Simulation summary

Task: estimate the GAM result for La4SbS7 (P-4m2, tetragonal).
Answer: near-Fermi-level density of states (DOS, window half-width ≈ 0.4 eV) 0.256 states/eV per atom

Q: What does r2SCAN+D3(BJ) give for cinnabar (HgS) (P3221)?
A: The average volume per atom is 24.2 Å³ per atom.
In the lab, it shows a volume of 23.55 Å³/atom (diffraction).